First-principles data

Crystal, Space group, System, Method, Result, experiment
GaP (gallium phosphide), -, under biaxial strain of -0.5% in the (001) plane, PBEsol, mass per unit volume 4.184 g cm⁻³; mean distance to the closest neighbouring atom 2.350 Å; shortest P–neighbor distance in the first coordination shell 2.350 Å; longest center-to-vertex distance in the P coordination polyhedron 2.350 Å; out-of-plane strain normal to (001) 0.403 %, "unstrained GaP (cubic -43m, F-43m): density 4130 kg/m³"
Y₂C (diyttrium carbide), R3̄m, under biaxial strain of +1.5% in the (0001) plane, PBEsol, ab-plane electron-phonon resistivity at 300 K 45.42 uOhm cm; c-axis resistivity due to electron-phonon scattering at 300 K 129.9 uOhm cm; λ_ep 0.285; average distance an electron travels between collisions at 300 K 3.608 nm, "unstrained Y2C (R-3m): resistivity 217 μΩ cm (polycrystal, 300 K)"
L12 Ag₃Au, Pm3̄m, -, r2SCAN+D3(BJ), DOS within ~0.2 eV of E_F 0.251 states/eV per atom; mean carrier speed at the Fermi energy 11.27 10⁵ m/s, -
3C-silicon carbide, F4̄3m, under biaxial strain of +4.5% in the (110) plane, PBEsol, K_0 159 GPa, "unstrained SiC (β (cubic), F-43m): bulk modulus 224 GPa"